First-principles data

hexagonal LaPd3 (P6_3/mmc)
functional: optPBE-vdW
volume: 19.3 Å³ per atom
lab value: LaPd3 (Pm-3m): volume = 18.85 Å³/atom (diffraction)

tetragonal TiFe2Al (P4/mmm), ε_biax = -2.25% in the (100) plane
functional: LDA
volume: 11.2 Å³ per atom

SrH2 (P63/mmc)
functional: GGA-PBEsol
volume: 13.3 Å³ per atom
lab value: SrH2 (Pnma): volume = 14.93 Å³/atom (293 K, diffraction)

tetragonal Mn6ZnGeN2 (P4/mmm)
functional: MACE-MPA-0 (machine-learned potential)
volume: 11.1 Å³ per atom

Co2IrAl4 (R-3m)
functional: GGA-PBEsol
volume: 13.3 Å³ per atom

tetragonal Ti3Mo4 (I4/mmm), under 10 GPa
functional: PET-OMat-S (machine-learned potential)
volume: 15.2 Å³ per atom

monoclinic Sc4Ni6SnGe3 (Pm)
functional: GGA-PBEsol
volume: 15.0 Å³ per atom

C7H7IN2O (P-1), at 2 GPa
functional: HSE06+D3
volume: 10.2 Å³ per atom

CaIrO3-type Al2O3 (Cmcm), at 3 GPa
functional: HSE06
volume: 8.0 Å³ per atom
lab value: Al2O3 (R-3c) at ambient pressure: volume = 8.50 Å³/atom (diffraction)

Ti3Pd5 (P4/mmm), at 5 GPa
functional: r²SCAN
volume: 14.9 Å³ per atom

tetragonal Li4UO5 (I4/m)
functional: GGA-PBEsol
volume: 9.9 Å³ per atom

Y4Ti3O12 (R-3)
functional: TM
volume: 11.3 Å³ per atom

Rh5Al3 (Cmmm), +2% biaxial strain in the (010) plane
functional: GGA-PBEsol
volume: 13.7 Å³ per atom

TiNi7 (P-6m2)
functional: PET-OMat-S (machine-learned potential)
volume: 11.2 Å³ per atom

triclinic C17H15NO4 (P1)
functional: HSE06+D3
volume: 9.5 Å³ per atom
lab value: volume = 10.02 Å³/atom (293 K, diffraction)

In5As3S3 (Pmm2), +3.6% biaxial strain in the (010) plane
functional: HSE06
volume: 30.4 Å³ per atom

CoIn2TiO6 (R3)
functional: GGA-PBEsol
volume: 11.3 Å³ per atom

Li2MgSiS4 (I-4), -1% biaxial strain in the (001) plane
functional: r²SCAN
volume: 20.0 Å³ per atom

orthorhombic LaAuO2 (Pnnm)
functional: GGA-PBEsol
volume: 16.5 Å³ per atom

monoclinic WNb2Ge2Si4 (C2/m), uniaxial strain ε = +1% along [001]
functional: r²SCAN
volume: 14.8 Å³ per atom

tetragonal TlAlPAs (I4_1md)
functional: GGA-PBEsol
volume: 20.4 Å³ per atom

trigonal BaSnV2O8 (P-3m1)
functional: r²SCAN
volume: 16.4 Å³ per atom

orthorhombic Al8N2P4SbAs (Fmm2), uniaxial strain ε = +1.5% along [001]
functional: PET-OMat-S (machine-learned potential)
volume: 18.9 Å³ per atom

orthorhombic LaInHgS3 (Cmcm), uniaxial strain ε = -0.5% along [100]
functional: PET-OMAD-S+D3(BJ) (machine-learned potential)
volume: 25.3 Å³ per atom